crystal, symmetry, case, theory, remark, highest zone-center phonon [cm⁻¹], experimental value
SiI4, "I-42m, #121", -, rev-vdW-DF2, without LO-TO splitting, 385, -
In4NP2Bi, Pmm2, -, N12, "doubtful: differences from other cells or methods may come from unequal k-meshes, smearings or other settings; without LO-TO splitting", 404, -
B5P3AsSb, "R3m, #160", -, PET-MAD-S 1.6 (machine-learned potential), without LO-TO splitting, 783, -
PdKCsGe2, "P-6m2, #187", +2% biaxial strain in the (10-10) plane, PET-OMAD-S (machine-learned potential), without LO-TO splitting, 342, -
Bi2Sb2S3, "R-3m, #166", -, DFT (LDA), without LO-TO splitting, 245, -
Nb3TaN4, "Cmm2, #35", -, DFT-PBEsol, without LO-TO splitting, 575, -
carobbiite (KF), -, -1.6% biaxial strain in the (111) plane, DFT-PBEsol, without LO-TO splitting, 194, unstrained KF (Fm-3m): highest zone-centre phonon 185.8 cm⁻¹
HgPb3Se2Te2, "P3m1, #156", -, DFT (r2SCAN), without LO-TO splitting, 157, -
BiN2F5, Immm, +3.6% shear strain between [010] and [100], PET-OMAD-S+D3(BJ) (machine-learned potential), without LO-TO splitting, 2375, -
MgAsPN4, "Cc, #9", -, DFT (r2SCAN), without LO-TO splitting, 1091, -
EuGe2-type BaSi2, -, -2.4% uniaxial strain along [0001], DFT (r2SCAN), without LO-TO splitting, 403, "BaSi2 (orthorhombic, Pnma): highest zone-centre phonon 486 cm⁻¹ (film, Raman microscopy)"
ZnPt3CaSr, "R3m, #160", at 5 GPa, hybrid DFT (HSE06), without LO-TO splitting, 241, -